According to r2SCAN+rVV10, Bi$_{3}$Ba$_{2}$Na (space group I4mm, tetragonal) has a calculated VBM–CBM gap of 0.00 eV.

According to hybrid DFT (HSE06), TeBr$_{2}$ (tellurium(II) bromide) (space group Cmcm, orthorhombic) has a calculated VBM–CBM gap of 0.86 eV.

According to hybrid DFT (HSE06), Tl2Cu2TiS4 (space group P42/mcm) has a calculated VBM–CBM gap of 1.81 eV.

At the GW (G0W0 from r2SCAN) level, AgNbCl6 (space group C2) (start: r²SCAN) shows a calculated VBM–CBM gap of 2.52 eV.

At the hybrid DFT (HSE06) level, NaIn(CO3)2 (space group P2/c) shows a calculated VBM–CBM gap of 5.05 eV.

According to DFT (r2SCAN), BaNb6O16 (space group Amm2) has a calculated VBM–CBM gap of 2.12 eV.

According to hybrid DFT (HSE06), TlBAs$_{2}$ (space group I$\bar{4}$2d, tetragonal) has a calculated VBM–CBM gap of 0.61 eV.

According to DFT-PBEsol, Re$_{2}$C (space group P6$_{3}$/mmc, hexagonal) has a calculated VBM–CBM gap of 0.00 eV.

According to G0W0 with spin-orbit coupling, KI (space group Pm-3m) has a calculated VBM–CBM gap of 5.69 eV. In the lab, KI (rocksalt, Fm-3m) shows a band gap of 6.3 eV (80 K, direct, Γ15(3/2)-Γ1 interband threshold, optical absorption).

At the PBE0 level, LiF (lithium fluoride) shows a calculated VBM–CBM gap of 12.29 eV. In experiments on it, the band gap is 13.6 eV (NaCl structure).

According to hybrid DFT (HSE06), LaIn3O6 (space group R3) has a calculated VBM–CBM gap of 3.32 eV.

According to hybrid DFT (HSE06), HfCs$_{2}$O$_{3}$ (space group Cmcm, orthorhombic) has a calculated VBM–CBM gap of 5.54 eV.

At the DFT (r2SCAN) level, SrSi$_{2}$ (strontium disilicide) (space group P$\bar{3}$m1, trigonal) (spin polarization neglected) shows a calculated VBM–CBM gap of 0.00 eV. Measurements on SrSi2 (P4332) find a band gap of 0.04 eV (polycrystal, electrical transport).

At the hybrid DFT (HSE06) level, SnRbF$_{3}$ (space group Pnma, orthorhombic) shows a calculated VBM–CBM gap of 4.55 eV.

At the hybrid DFT (HSE06) level, BaSb$_{2}$O$_{4}$ (space group C2/m, monoclinic) shows a calculated VBM–CBM gap of 4.16 eV.

At the hybrid DFT (HSE06) level, InCdBr$_{3}$ (space group Pnma, orthorhombic) shows a calculated VBM–CBM gap of 2.67 eV.